Within PBEsol, Ge1 In2 Na2 S6 (No. 9) is found to have a unit-cell edge length a of 12.040 Å, a b lattice parameter of 7.928 Å, a cell parameter along the c axis of 12.296 Å and an interaxial angle β of 108.74 °. Experiment gives it a = 12.165, b = 7.821, c = 12.236 Å (single crystal, 293 K, single-crystal X-ray diffraction, on the paper's own axes).

Within PBEsol, NdB4 (neodymium tetraboride) (No. 127) is found to have a heat of formation of -0.59 eV/atom. Experimentally, it has a formation enthalpy of -266 kJ/mol (give or take 0.016, at 298 K).

Within PBE, Dy2O3 (dysprosium sesquioxide) (No. 206) is found to have a heat of formation of -3.57 eV/atom. Measurements on it find a formation enthalpy of -1865 kJ/mol, or -3.8667 eV/atom (from heat of combustion of Dy metal).

perovskite MgNi3C was studied in r2SCAN+D3, where its net spin moment equals 0.11 Bohr magnetons per atom.